DFT results

Task: estimate the r2SCAN result for the (112̄0) face of hexagonal Ba₄CuIrZn₂ (P6̄m2, hexagonal) (6.6 Å thick).
Answer: density of states N(E) averaged over approximately E_F ± 0.2 eV 0.841 states/eV per atom

Task: estimate the r2SCAN result for rhombohedral IrLiO₆Pb₂ (R3, rhombohedral).
Answer: density of states N(E) averaged over approximately E_F ± 0.4 eV 0.364 states/eV per atom

Task: estimate the PBEsol result for a neutral Cr-on-Pt antisite defect (site 2 of 4) in tetragonal CrFe₂Pt₉ (P4/mmm, tetragonal) (calculated in a cell of 48 atoms) (remark: not the ground state).
Answer: density of states N(E) averaged over approximately E_F ± 0.4 eV 1.141 states/eV per atom, spin polarisation near the Fermi level -2.12 %, net spin magnetisation per cell 46.55 μ_B and largest local magnetic moment (spin contribution) 3.309 μ_B

Task: estimate the r²SCANh result for tetragonal GaNaSe₂ (I4̄2d, tetragonal).
Answer: volume 26.2 Å^3/atom

Task: estimate the TM result for a substitutional Ga impurity at the Si site (site 4 of 8) in monoclinic CGe₇Si₈ (Pm, monoclinic) (with 6.25% gallium).
Answer: density of states N(E) averaged over approximately E_F ± 0.4 eV 0.138 states/eV per atom

Q: What does r2SCAN give for the (110) face of tetragonal Ag₂ScZn (P4mm, tetragonal) (9.4 Å thick)?
A: The average nearest-neighbor distance is 2.755 angstrom, the vertical distance between the film's topmost and bottommost nuclei is 7.327 angstrom and the shortest nearest-neighbor distance is 2.679 angstrom.

Task: estimate the r2SCAN result for a neutral In-on-Cu antisite defect (site 4 of 4) in triclinic AgCu₃In (P1̄, triclinic) (calculated in a cell of 30 atoms).
Answer: density of states N(E) averaged over approximately E_F ± 0.4 eV 0.288 states/eV per atom

Task: estimate the r2SCAN result for monoclinic HfSnTaW (Pm, monoclinic).
Answer: density of states N(E) averaged over approximately E_F ± 0.4 eV 0.546 states/eV per atom

Task: estimate the PET-MAD-S 1.6 (machine-learned potential) result for rhombohedral CGe₈Sn (R3m, rhombohedral).
Answer: formation energy per atom 0.32 eV per atom

Q: What does PET-OMAD-S (machine-learned potential) give for Ca2PdPtIn (C2)?
A: The polycrystalline shear wave velocity is 1.899 km s⁻¹ and the θ_D^el is 225.5 K.

Task: estimate the PBEsol result for tetragonal AlO₈ScV₂ (I4̄m2, tetragonal) (remark: doubtful: two programs disagree under PBEsol).
Answer: alloy formation enthalpy from the I41/amd parent compounds ScVO₄ and AlVO₄ 47.38 meV atom⁻¹

Q: What does DD-RSH-CAM give for P substituting for Al in ScAlO3 perovskite (Pnma) (1 in 8)?
A: The calculated largest energy gap near the Fermi level is 5.233 eV and the calculated HOMO-LUMO gap is 5.233 eV.

Task: estimate the r2SCAN result for the (001) face of cubic B₁₂Pu (Fm3̄m, cubic) (3.7 Å thick) (remark: doubtful: it includes the strain energy of another functional's geometry).
Answer: surface energy per unit area 3.91 J m⁻²

Q: What does SevenNet-l3i5 (machine-learned potential) give for NiMo3Al2B4 (Cm)?
A: The volume is 10.8 Å^3/atom.

Q: What does r2SCAN give for Sr substituting for K (next to 3 Bi and 6 K) in RbK2Bi (P-6m2) (1 in 12)?
A: The energy of substitution is -0.24 eV.

When MnTe (F-43m) is measured, the bulk modulus is 37 GPa (film, from Brillouin-scattering elastic constants).
Q: What does r2SCAN give for zincblende MnTe?
A: The compression modulus is 43 GPa.

Task: estimate the r²SCAN+rVV10 result for trigonal Cd₅HgSeTe₅ (P3m1, trigonal).
Answer: calculated largest energy gap near the Fermi level 0.478 eV and calculated HOMO-LUMO gap 0.478 eV

Task: estimate the r2SCAN result for a substitutional Cl impurity at the P site in tetragonal MgPPt₅ (P4/mmm, tetragonal) (1 of 4 replaced).
Answer: lattice constant a 3.928 angstrom, lattice parameter c 7.003 angstrom, average distance from the dopant site to its 8 nearest neighbors 2.533 angstrom and change in average atomic volume 1.584 %

Task: estimate the r²SCAN+D3(BJ)-ATM+SOC result for an ultrathin sheet of rhombohedral SbSe₃Si (R3̄, rhombohedral) (1-layer slab).
Answer: cleaving energy 0.23 J m⁻²

Task: estimate the TM result for a substitutional Ge impurity at the Ga site in cubic CCo₃Ga (Pm3̄m, cubic) (1 of 7 replaced) (remark: doubtful: it includes the strain energy of another functional's geometry).
Answer: energy of substitution 0.61 eV

Measurements on Li6UO6 (R-3m) find a = 8.338, c = 7.352 Å (diffraction).
Task: estimate the HSE06 result for Li6UO6 (R-3m).
Answer: lattice constant a 8.342 angstrom, lattice parameter c 7.338 angstrom, D_calc 4.231 g/cm^3, average nearest-neighbor distance 1.949 angstrom and shortest nearest-neighbor distance 1.939 angstrom

Q: What does SevenNet-l3i5 (machine-learned potential) give for neutral O at an interstitial site in hexagonal AuScSi (P6̄m2, hexagonal) (24-atom simulation cell, with respect to the elemental phases) (remark: doubtful: the cell, or its vacuum, may be too small for this result)?
A: The formation energy is -2.78 eV.

Task: estimate the optB88-vdW result for the (001) face of tetragonal BaRh₄Sn₆ (I4̄2m, tetragonal) (14.4 Å thick).
Answer: calculated band gap 0.00 eV

Task: estimate the HSE06 result for a substitutional Ge impurity at the Sb site in orthorhombic Al₃GaN₂Sb₂ (Cmm2, orthorhombic) (1 of 8 replaced).
Answer: energy of substitution 0.36 eV